Computed values

PON in Cc, no. 9 by DFT-r2SCAN → ρ_calc 2.87 g/cm3, decomposition energy ΔEd (compound minus competing phases) 29 meV per atom, cohesive energy (E_coh) 4.93 eV atom⁻¹
Na2BaO2 in C2/c by DFT-HSE06 → V/N 18.0 Å3/atom
PrMnCo4 in F-43m, no. 216 by DFT-r2SCAN (remark: 4f levels left out) → computed band-gap energy 0.00 eV
Sr2Mn3Sb2O2 in I4/mmm by DFT-r2SCAN → largest atomic magnetic moment 4.02 μB, magnetic polarization J 0.00 T, abs(P(EF)) 0.0 %, energy of the lowest non-ferromagnetic order relative to the ferromagnetic state -240 meV per magnetic atom [experiment: ordered moment = 4.2 μB (for Mn, neutron powder diffraction)]
BaCuScSe3 in Cmcm by DFT-HSE06 → computed smallest valence-to-conduction band separation at the same k-point 1.77 eV, ρ_calc 5.53 g/cm3, decomposition energy ΔEd (compound minus competing phases) -45 meV per atom
NiMnI in P4/nmm, no. 129 by r2SCAN+rVV10 → magnetization M 0.00 μ_B/atom
Cs2CeInCl6 in Fm-3m, no. 225 by DFT-r2SCAN → computed band-gap energy 1.16 eV
SrGe3Br6 in Cc, no. 9 by DFT-HSE06 → computed band-gap energy 0.37 eV